Simulation summary

r2SCAN predicts that Y2Al3BN6 (space group R3) has an average volume per atom of 12.7 Å³/atom.
MACE-MPA-0 (machine-learned potential) predicts that Ag3PSe4 (space group P-43m) has a longitudinal sound velocity v<sub>l</sub> (polycrystalline) of 3.226 km/s, an aggregate shear-wave velocity V<sub>S</sub> of 1.384 km/s and an elastic-constant Debye temperature T<sub>D</sub> of 157.2 K.
PBEsol gives TiIrGe (space group P-6m2) a density of states within about 0.2 eV of the Fermi energy of 0.651 states/eV per atom, a mean carrier speed at the Fermi energy of 4.318 10⁵ m/s, a polycrystalline shear modulus in the Voigt-Reuss-Hill approximation of 84.31 GPa, a Young's modulus (Voigt–Reuss–Hill average) of 223.4 GPa, a single-crystal elastic constant C11 of 389.9 GPa and a single-crystal elastic constant C12 of 236.7 GPa.
PBEsol predicts that SrMnTeO<sub>6</sub> (space group P312) has a wavenumber of the lowest-lying optical phonon at the Brillouin zone centre (negative if imaginary) of 124.4 cm^-1.
PBEsol predicts that Ti2Ta3Si4 (space group P21/c) has a density of states within about 0.4 eV of the Fermi energy of 0.437 states/eV per atom.
r2SCAN predicts that Ni<sub>2</sub>CuIn<sub>2</sub> (space group P-3m1) (ε<sub>biax</sub> = +1.5% in the (0001) plane) has an out-of-plane strain ε<sub>⊥</sub> for the (0001) orientation of -1.041 %.
PBEsol predicts that ScAl<sub>4</sub>N<sub>5</sub> (space group Immm) ((001)-plane biaxial strain: -3.6%, cell clamped out of plane) has an energy at which optical absorption first reaches 10 per micrometre of 3.922 eV, a reflectance (589 nm) of 20.67 %, a refractive index at 589 nm of 2.666, an optical constant k at λ = 589 nm of 0.061, a refractive index at 193 nm of 2.783 and an optical constant k at λ = 193 nm of 0.687. In the lab, Al0.8Sc0.2N (wurtzite, P63mc) shows a refractive index of 2.124 (film, at 1550 nm, in the basal plane, prism coupling).
HSE06+D3 gives C<sub>14</sub>H<sub>14</sub>N<sub>4</sub>O<sub>4</sub> (space group P-1) ((100)-plane biaxial strain: +4.5%, cell clamped out of plane) a mean nearest-neighbor separation of 1.132 Å, a minimum first-shell distance around N of 1.246 Å and a d<sub>max</sub> from N to its first coordination shell of 1.421 Å.
HSE12 predicts that Hf<sub>3</sub>Si<sub>5</sub>Ge (space group C2) has a density of states within about 0.2 eV of the Fermi energy of 0.271 states/eV per atom.
MS-B86bl predicts that Ni<sub>3</sub>In<sub>2</sub>Te<sub>2</sub> (space group C2/m) has a density of states within about 0.2 eV of the Fermi energy of 0.460 states/eV per atom.
r2SCAN gives MgCdHg2Te4 (space group Pmm2) an electron effective mass m* of 0.06 m0.
r2SCAN+rVV10 predicts that URuB<sub>4</sub> (space group Cmmm) has an average volume per atom of 10.0 Å³/atom.